Ba2SrTi3O9 (space group Pm), -1.2% biaxial strain in the (001) plane by r2SCAN+rVV10 => theoretical smallest direct gap 2.748 eV
chromium dichloride (CrCl2) (space group Pnn2), -1.6% biaxial strain in the (001) plane by GGA-PBEsol => longest distance from Cl to its first shell of neighbours 2.364 Å, strain normal to the (001) plane 0.674 %
InGaO3 (space group R32), -1.2% biaxial strain in the (0001) plane by HSE06@PBE => theoretical smallest direct gap 3.105 eV; vs experiment: unstrained InGaO3 (β-Ga2O3 type, C2/m): band gap 3.3 eV (approximate)
WTeO6 (space group P4cc) by GGA-PBEsol => volume 13.2 Å³ per atom
ScBiSb2Te6, sheet, +0.5% biaxial strain in its plane by HSE06 hybrid DFT (remark: doubtful) => ionization energy 5.13 eV
NbTiSi4 (space group F222) by PW91 => volume 14.6 Å³ per atom
SnHfTe4 (space group I-4), +2.4% biaxial strain in the (001) plane by GGA-PBE => volume 41.9 Å³ per atom
NiPtRu2Ge4 (space group Pm), +2% uniaxial strain along [100], other dimensions held by MACE-MPA-0 (machine-learned potential) => energy relative to the unstrained cell 4.085 meV/atom, uniaxial stress, positive in tension 4.166 GPa
ordered Mg0.5Zn0.5Se0.5Te0.5 (space group Pmm2) by r2SCAN meta-GGA => hole mass (harmonic mean over directions) 0.384 m_e
cubic diamond (carbon), -1% biaxial strain in the (111) plane by GGA-PBE => energy relative to the unstrained cell 4.544 meV/atom, mean in-plane stress, positive in tension -12.85 GPa
Li4RbCsCl6 (space group C2/m), +1% biaxial strain in the (001) plane by HSE06@PBE => theoretical smallest direct gap 6.364 eV
Cd3SSeTe (space group P3m1) by r2SCAN meta-GGA => electron effective mass 0.10 electron masses
Ga5AlSb6 (space group P3m1), at 3 GPa by GGA-PBE => theoretical band gap 0.23 eV
ordered In0.5Al0.5P0.5Sb0.5 (space group P3m1) by r2SCAN meta-GGA => elastic constant C33 131.6 GPa, elastic constant C44 25.48 GPa, Poisson's ratio (Hill average) 0.276, Vickers hardness (empirical estimate) 4.855 GPa, longitudinal speed of sound in a polycrystal 4.832 km/s, transverse speed of sound in a polycrystal 2.689 km/s
HfNbC2 (space group P-6m2), on the lattice of TaNbC2 by SCAN => density of states within about 0.2 eV of the Fermi level 0.600 states/eV per atom, mean Fermi velocity 3.339 10⁵ m/s
copper indium selenide (CuInSe2) (space group P3m1) by GGA-PBEsol (remark: without LO-TO splitting) => highest zone-center phonon 224 cm⁻¹; vs experiment: CuInSe2 (I-42d): highest zone-centre phonon 212 cm⁻¹ (unpolarised far-infrared reflectivity)
TaTiBa2O6 (space group P4/mmm), +0.8% uniaxial strain along [001] by GGA-PBEsol => density of states within about 0.2 eV of the Fermi level 0.218 states/eV per atom, energy relative to the unstrained cell 0.628 meV/atom, uniaxial stress, positive in tension 2.104 GPa
hexagonal La2O2S (space group P-3m1), -1.2% biaxial strain in the (10-10) plane by SevenNet-0 (machine-learned potential) => energy relative to the unstrained cell 2.598 meV/atom, mean in-plane stress, positive in tension -1.767 GPa
6H-carborundum, started as P63mc (form 2) by PBE+D3(BJ) => lowest optical phonon at the zone centre (negative if imaginary) 140.8 cm⁻¹, mean electronic relative permittivity 7.056; vs experiment: electronic permittivity 6.7 (6H, 300 K)
GaAl2P3 (space group I-4m2), +1% biaxial strain in the (100) plane by GGA-PBEsol (remark: without LO-TO splitting) => highest zone-center phonon 443 cm⁻¹
Hf2Zr3Ti2N7 (space group C2/m), -2% uniaxial strain along [001] by GGA-PBEsol => lattice constant a 10.51 Å, lattice constant b 3.161 Å, lattice constant c 9.247 Å, density 8.960 g/cm³, mean distance to the nearest neighbour 2.156 Å, shortest distance from Zr to its first shell of neighbours 2.224 Å
Pb2TiSnO6 (space group P4/mmm) by GGA-PBEsol => lattice constant a 4.010 Å, lattice constant c 7.967 Å, density 8.774 g/cm³, mean distance to the nearest neighbour 2.131 Å, shortest distance from Ti to its first shell of neighbours 1.916 Å, longest distance from Ti to its first shell of neighbours 2.005 Å
ordered GeSe0.5Te0.5 (space group Cm), Cm order with 56% unlike pairs by GGA-PBEsol => theoretical band gap 0.18 eV
Pb2Sn2SeSTe2 (space group Pm), +0.5% biaxial strain in the (001) plane by GGA-PBE (remark: doubtful: the gap is so narrow that the bands may be inverted) => hole mass (harmonic mean over directions) 0.109 m_e